PBE0 run on PbCl2-type thorium disulfide (Pnma, no. 62) finished: computed band gap = 2.46 eV
HSE06 run on K2WO4 (C2/m) finished: computed band gap = 6.14 eV
r2SCAN run on smithsonite (zinc carbonate) (R-3c, no. 167) finished: computed band gap = 4.37 eV
LDA run on Ruddlesden-Popper strontium orthotitanate finished: computed band gap = 2.01 eV [lab value: band gap = 3.25 eV (powder, photoelectrochemical photocurrent spectrum)]
PBE0 run on europium(III) fluoride (Pnma, no. 62) finished: computed band gap = 5.79 eV
PBE+U run on Ba2V2Te2O11 (P21/m) finished: computed band gap = 3.31 eV
PBE0 run on rutile TiO2 (P42/mnm) finished: computed band gap = 4.20 eV [lab value: band gap = 3.05 eV (rutile)]
HSEsol run on kesterite Cu2ZnGeS4 (I-4) finished: computed band gap = 2.04 eV [lab value: band gap = 1.85 eV (kesterite, direct)]
HSEsol run on spinel zinc cobaltite finished: computed band gap = 3.95 eV [lab value: ZnCo2O4 (Fd-3m): band gap = 1.3 eV (film, x-ray photoemission and absorption with optical spectroscopy)]
HSE06+D3 run on Au1 I1 Te1 (P21/c, no. 14) finished: computed band gap = 1.27 eV [lab value: optical gap = 0.9 eV (approximate value, spectral reflectance)]
HSE06 run on mohite (dicopper tin trisulfide), structure relaxed at the r²SCAN level finished: computed band gap = 0.57 eV
DD-r²SCANH with spin-orbit coupling run on orpiment (arsenic trisulfide), structure from r2SCAN with the rVV10 vdW correction finished: computed band gap = 2.95 eV [lab value: band gap = 2.5 eV (monoclinic)]